DFT results

In experiments on MgN2Si (Pna21), the bulk modulus is 184 GPa (powder). chalcopyrite MgN2Si (I-42d) was studied in PW91, where its bulk modulus equals 168 GPa.

Au3Co3Fe2 (Pmmm) was studied in PET-OMat-S (machine-learned potential), where its bulk modulus equals 163 GPa.

Within LDA, Ge2STe (R-3m) is found to have a bulk modulus of 66 GPa.

GeHf2Sn (R3m) was studied in PBE, where its bulk modulus equals 88 GPa.

As measured, Fe (Im-3m) has a bulk modulus of 167 GPa (298 K). Within optB88-vdW, bcc Fe (Im-3m) is found to have a bulk modulus of 193 GPa.

In experiments on unstrained GeS (alpha-SnS type, Pnma), the bulk modulus is 40.7 GPa. GeS (Fm-3m) (constrained to the GeSe lattice) was studied in LDA, where its bulk modulus equals 46 GPa.

Measurements on MgSe (Fm-3m) find a bulk modulus of 62.8 GPa (powder, energy-dispersive X-ray diffraction under pressure). zinc-blende MgSe (F-43m) was studied in LDA, where its bulk modulus equals 51 GPa.

C3HfTa2 (Cmcm) was studied in PET-MAD-S 1.6 (machine-learned potential), where its bulk modulus equals 245 GPa.

Within PBEsol, AlGaO6Sc2 (P-6m2) is found to have a bulk modulus of 201 GPa.

N5Nb2TiZr2 (R-3m) was studied in MACE-MPA-0 (machine-learned potential), where its bulk modulus equals 284 GPa.

Within MACE-MPA-0 (machine-learned potential), B2 AuMg is found to have a bulk modulus of 75 GPa.

Within GFN1-xTB (tight binding), Ga5InP6 (P3m1) is found to have a bulk modulus of 71 GPa.

Experiment gives NbN (Fm-3m) a bulk modulus of 348 GPa. NbN (Fm-3m) was studied in r²SCAN, where its bulk modulus equals 326 GPa.

AsIn5P4 (R3m) was studied in SevenNet-l3i5+D3(BJ) (machine-learned potential), where its bulk modulus equals 66 GPa.

In the lab, Al (Fm-3m) shows a bulk modulus of 75 GPa (adiabatic). Within SevenNet-0 (machine-learned potential), Al is found to have a bulk modulus of 81 GPa.

As measured, NTa (phase not stated) has a bulk modulus of 288 GPa. Within PBE, NTa (P63/mmc) is found to have a bulk modulus of 337 GPa.

When NbP (I41md) is measured, the bulk modulus is 207 GPa (synchrotron XRD in a diamond anvil cell). NbP (I41md) was studied in PBE, where its bulk modulus equals 188 GPa.

Within MACE-MPA-0 (machine-learned potential), Al2LaO6Y (Fm-3m) is found to have a bulk modulus of 197 GPa.

Measurements on MgO3Ti (R-3) find a bulk modulus of 161 GPa (single crystal, high-pressure single-crystal X-ray diffraction). Within MACE-MPA-0 (machine-learned potential), LiNbO3-type MgO3Ti (R3c) is found to have a bulk modulus of 155 GPa.

Within PBEsol, half-Heusler NiSiTi is found to have a bulk modulus of 171 GPa.

Within EAM (force field), AlCoTi (P3m1) (remark: doubtful: it relaxed to a cell whose proportions differ from the given one's by over 8%) is found to have a bulk modulus of 102 GPa.

Pb2HfTiO6 (P4mm) was studied in SevenNet-0 (machine-learned potential), where its bulk modulus equals 100 GPa.

AlIn3N4 (Pm-3m) was studied in PBE, where its bulk modulus equals 176 GPa.

Cs3Rb2Br2I3 (I4/mmm) was studied in PBE, where its bulk modulus equals 15 GPa.

Experimentally, Rh (Fm-3m) has a bulk modulus of 276 GPa (fcc). Rh (Fm-3m) was studied in PBE, where its bulk modulus equals 257 GPa.

Within PBEsol, Cu2GaO4Sc (P-3m1) is found to have a bulk modulus of 154 GPa.

Within MACE-MPA-0 (machine-learned potential), S4Se3TeZn8 (P3m1) is found to have a bulk modulus of 59 GPa.

Measurements on C (P63/mmc) find a bulk modulus of 36 GPa (graphite). graphite (C) (P63/mmc) was studied in LDA, where its bulk modulus equals 164 GPa.

As measured, Ge2SeTe (alloy, R3m) has a bulk modulus of 43 GPa (synchrotron powder XRD in a diamond anvil cell). Ge2SeTe (R-3m) was studied in PET-OMat-S (machine-learned potential), where its bulk modulus equals 52 GPa.

Within PBEsol, beta-As2Mg3 is found to have a bulk modulus of 57 GPa.

Within PET-OMAD-S (machine-learned potential), KCdSb (P4/nmm) is found to have a bulk modulus of 23 GPa.

Within MACE-MPA-0 (machine-learned potential), B4FePd3 (Cm) is found to have a bulk modulus of 193 GPa.